Calculated properties

We ran r2SCAN on Sr2GdO4 in Pbam and found that its magnon stiffness constant D is 108 meV Å² and its Aex is 2.3 pJ/m.

When LaBiV2O8 in I-4m2 is calculated with r2SCAN, the square root of the c-axis mean-square displacement (MSD) of O at 298 K is 0.100 Å and the root-mean-square displacement of oxygen perpendicular to the c axis at 298 K is 0.121 Å.

We ran r²SCAN with HSE06 band edges on V on Ti's site in rutile TiO2 in P42/mnm (in the growth that favours it most) and found that its formation energy in the +1 charge state with the Fermi level at the valence band maximum is -1.71 eV and its formation energy in the 0 charge state with the Fermi level at the valence band maximum is 0.13 eV.

When Bi4SnTe7 in P-3m1 is calculated with HSE06+SOC, the thermoelectric power of the undoped crystal at 600 K is 15 uV/K and the thermoelectric power of the undoped crystal at 900 K is -20 uV/K.

We ran r2SCAN on PdSbO4 in I41md and found that its magnon bandwidth is 459 meV.

We ran r2SCAN on the Mössbauer hyperfine parameters of 197Au in HfAuIn2 in P4/mmm and found that its ΔEQ(Au) is 1.90 mm/s, its electric field gradient (EFG) Vzz at gold nuclei is 18.0 ×10²¹ V/m² and its (Vxx − Vyy)/Vzz at the Au site is 0.00.

We ran r2SCAN on the Mössbauer hyperfine parameters of 197Au in Nb3AuC in Cmcm and found that its ΔEQ(Au) is 3.22 mm/s, its electric field gradient (EFG) Vzz at gold nuclei is 28.0 ×10²¹ V/m² and its (Vxx − Vyy)/Vzz at the Au site is 0.73.

When Cs3Ag2YF9 in P-3m1 is calculated with HSE06, the max. abs. magnetic moment per Ag atom (within atomic spheres) is 0.33 μB and the max. abs. magnetic moment per F atom (within atomic spheres) is 0.19 μB.

We ran GW (G₀W₀@r²SCAN) on KAg3Se2 in C2/m and found that its computed E_gap is 0.93 eV. As measured, it has an optical gap of 1.0 eV (roughly, an indirect gap, at an unstated temperature, by UV–vis spectroscopy).

We ran r²SCAN+SOC on Cu2NiS3 in Imm2 and found that its mL(Ni) with the spin axis along [−0.92 1 0] is 0.067 μB.

We ran r²SCAN with HSE06 band edges on Mn substituting for Si in BaSi(PO4)2 in C2/m (at the chemical potential limit most favorable to the defect) and found that its formation energy (EF = Eg/2) is -0.19 eV.

When CuInZrS3 in Cmcm is calculated with r²SCAN+SOC (remark: The undoped crystal's own electrons and holes change the coefficient by 10 μV/K or more up to 10¹⁸ per cm³ at 600 K and up to 10¹⁹ at 900 K, and the second set's often at heavier doping and lower temperature too. Those values hang on the gap, and on giving electrons and holes the same relaxation time. r2SCAN usually makes a gap too narrow. HSE06 gives these bands a gap of 1.14 eV), the ratio of a-axis electrical conductivity to relaxation time at 300 K without doping is 4.2e-06 ×10¹⁸ per Ω m s, the intrinsic b-axis conductivity per unit relaxation time (σb/τ) at T = 300 K is 3e-06 ×10¹⁸ per Ω m s and the intrinsic c-axis conductivity per unit relaxation time (σc/τ) at T = 300 K is 3.3e-06 ×10¹⁸ per Ω m s.